1. Sc2InS (#166), uniaxially strained by +3% along [1-100]: DFT (r2SCAN) mean transverse strain ε_trans -0.818 %
2. Nb4W2CoAg (#166): hybrid DFT (HSE06) calculated bandgap energy 0.0 eV
3. Pd2In3Bi (#42): DFT (r2SCAN) heat of formation -0.4 eV per atom
4. Pt6ZnSb (#123), -2.4% biaxial strain parallel to (001): DFT (r2SCAN) calculated bandgap energy 0.0 eV
5. SbBSe (#166): mBEEF mean density of states in a window of roughly ±0.2 eV centred on EF 0.126 states/eV per atom
6. Na3AsSe3 (#161): SevenNet-l3i5 (machine-learned potential) elastic stiffness c44 7.05 GPa, Poisson's ratio from the Hill-averaged bulk and shear moduli 0.332, longitudinal sound speed in the polycrystalline material 2.685 km/s, polycrystalline transverse sound velocity 1.348 km/s, ΘD (elastic) 151.0 K
7. PtCoNi2Al4 (#38): DFT (PBEsol) heat of formation -0.7 eV per atom
8. V3Cr4 (#148): DFT (r2SCAN) average volume per atom 12 Å3/atom
9. SrRuO3 (Imma): BLYP net magnetic moment μ 0.4 μ_B/atom; vs measured: SrRuO3 (orthorhombic distorted perovskite (GdFeO3 type), Pnma): saturation moment per atom = 0.28 μB (high-field magnetization)
10. Pd3In (#221), uniaxial [111] strain of +1.6%, laterally clamped: hybrid DFT (HSE06) calculated bandgap energy 0.0 eV
11. CoZrNi2Si4 (#25): DFT (r2SCAN) (remark: doubtful: it includes the strain energy of another functional's geometry) heat of formation -0.4 eV per atom
12. C9H7N3OS (P-1): rVV10 heat of formation -0.2 eV per atom